DFT results

BaIrSiO₆ [P312] / HSE06 hybrid DFT / magnetic moment per atom: 0.3 μB per atom
Fe₂TlTe₃ [Cmcm], parallel spin configuration / LDA (VWN) / mean density of states in a window of roughly ±0.4 eV centred on EF: 0.827 states/eV per atom / spin polarization near the Fermi level: -9.34 % / largest local magnetic moment (spin contribution): 1.600 Bohr magnetons
C₆H₆N₄O₂ [P-1], biaxial ε∥ = -2%, (100) plane / HISS / calculated Eg: 4.6 eV
Be₃HgZn₃S₇ [R3m] / DFT (PBEsol) / calculated Eg^dir: 1.373 eV
Nb3Co2Rh [Cm], at 12 GPa / LDA (VWN) / calculated Eg: 0.0 eV
Ga2As2Se3Te3 [P2/m], +1% uniaxial strain along [010], other dimensions held / HSE06 hybrid DFT / mean density of states in a window of roughly ±0.2 eV centred on EF: 0.222 states/eV per atom
GeSi₅ [P3m1], -1.2% uniaxial strain parallel to [11-20] / Tersoff (force field) / E_strain: 1.299 meV per atom / uniaxial stress (tension positive): -1.684 GPa
ordered CoPdSb₀.₅As₀.₅ [P4mm] / HSE06 hybrid DFT / E_form: -0.2 eV per atom
YGe₂TaO₈ [I-4m2], +1.5% uniaxial strain parallel to [001] / HSE03 / calculated Eg^dir: 5.008 eV
Ti5Co4Al [P4/mmm], -2% biaxial strain in the (110) plane / PET-OMat-S (machine-learned potential) / V/N: 14 A^3/atom
UCd [P4/mmm] / DFT-LDA / mean density of states in a window of roughly ±0.2 eV centred on EF: 2.097 states/eV per atom / average electron speed at the Fermi level: 2.165 10⁵ m/s / spin polarization near the Fermi level: 23.06 % / largest local magnetic moment (spin contribution): 1.056 Bohr magnetons
SrTa₂Nb₂O₁₁ [Cm] / HSE06 hybrid DFT / E_form: -3.0 eV per atom
Ni₃Sn₄ [C2/m], under uniaxial strain of -3.6% in the [100] direction, other dimensions fixed / HSE06 hybrid DFT (remark: doubtful: the average over energy may be far from the value at the Fermi level itself, and can even change the other way) / mean density of states in a window of roughly ±0.2 eV centred on EF: 0.305 states/eV per atom
Sr₃MoO₆ [C2/m] / HSE06 hybrid DFT / optical absorption threshold at 10 per micron: 4.306 eV / reflectivity at 589 nm: 12.37 % / real refractive index (589 nm): 2.085 / extinction coefficient at 589 nm: 0.000 / real refractive index (193 nm): 1.657 / extinction coefficient at 193 nm: 0.582
BaVNiP₂ [I-4m2], biaxial ε∥ = -2%, (001) plane / MACE-MPA-0 (machine-learned potential) / V/N: 19 A^3/atom
CaMgNi₄ [F-43m] / DFT (PBEsol) / V/N: 14 A^3/atom
cristobalite silica [P4₁2₁2] / SevenNet-0 (machine-learned potential) / E_form: -2.8 eV per atom; vs observed: formation enthalpy = -909.5 kJ/mol (α-cristobalite, 298 K)
KVN₂ [Fd-3m] / DFT (PBEsol) / V/N: 17 A^3/atom
ScTa₆Nb₂ [P-3m1], +2% uniaxial strain parallel to [11-20] / r2SCAN meta-GGA / V/N: 19 A^3/atom
CoNiCuAl₂ [P3m1] / r2SCAN meta-GGA / calculated Eg: 0.0 eV
Rb₂NiF₄ [I4/mmm], parallel spin configuration / r2SCAN meta-GGA / largest local magnetic moment (spin contribution): 1.780 Bohr magnetons
Hf4AuCuC2 [P-6m2] / MACE-MPA-0 (machine-learned potential) / B0: 125 GPa
CoNi₇Si₂Ge₂ [Pm], biaxial ε∥ = -1%, (010) plane / r2SCAN meta-GGA / mean density of states in a window of roughly ±0.4 eV centred on EF: 0.446 states/eV per atom / E_strain: 1.848 meV per atom / half-trace of the in-plane stress tensor (compression negative): -2.670 GPa
SrLa2Te2F4 [I4/mmm] / AM05 / calculated Eg: 0.6 eV
TaNbVN₃ [P3m1], +1.5% biaxial strain parallel to (0001), zero out-of-plane strain / SCAN / mean density of states in a window of roughly ±0.2 eV centred on EF: 0.099 states/eV per atom
bcc iron, -1.6% uniaxial strain parallel to [111] / DFT-LDA / mean density of states in a window of roughly ±0.2 eV centred on EF: 0.984 states/eV per atom / average electron speed at the Fermi level: 4.271 10⁵ m/s / spin polarization near the Fermi level: 35.48 % / largest local magnetic moment (spin contribution): 2.003 Bohr magnetons / MCA energy (positive for easy-axis anisotropy): -0.009 meV per atom / magnetocrystalline anisotropy constant K (K > 0 for an easy axis): -0.135 MJ/m³; vs observed: unstrained Fe (bcc, Im-3m): ordered moment = 2.2 μB (for Fe, 0 K, neutron diffraction); unstrained Fe (α, Im-3m): magnetic anisotropy constant = 0.048 MJ/m³
HfN (hafnium nitride) [P6₃/mmc], NiAs-type starting geometry / DFT (PBEsol) / elastic stiffness coefficient c13: 158.8 GPa / elastic stiffness coefficient c33: 564.0 GPa / elastic stiffness coefficient c44: 106.1 GPa / energy per atom referenced to the P63/mmc structure: 346.1 meV per atom / Poisson's ratio (Hill): 0.272 / longitudinal wave velocity of the polycrystalline aggregate: 5.795 km s⁻¹; vs observed: HfN (Fm-3m): Poisson's ratio = 0.28 (sound velocity)
MnCoFe2 [P4/mmm], +0.75% uniaxial strain along [001] / rSCAN / mean density of states in a window of roughly ±0.2 eV centred on EF: 0.495 states/eV per atom / average electron speed at the Fermi level: 2.677 10⁵ m/s / spin polarization near the Fermi level: 61.77 % / largest local magnetic moment (spin contribution): 2.760 Bohr magnetons
Ti₃IrNi₃Si₅ [R3m], biaxial ε∥ = -1%, (0001) plane / PET-OMat-S (machine-learned potential) / V/N: 15 A^3/atom
Sc₃Ir₂Hg₃ [P-62m] / MACE-MPA-0 (machine-learned potential) / E_form: -0.6 eV per atom
Cs5AuO2Te [P4/mmm] / DFT (PBEsol) (remark: without LO-TO splitting) / highest phonon wavenumber at q = 0 (without LO–TO splitting): 575 cm^-1
CuIr₇ [Fm-3m], biaxial ε∥ = -3%, (001) plane / DFT-LDA (remark: doubtful: the average over energy may be far from the value at the Fermi level itself, and can even change the other way) / mean density of states in a window of roughly ±0.2 eV centred on EF: 1.219 states/eV per atom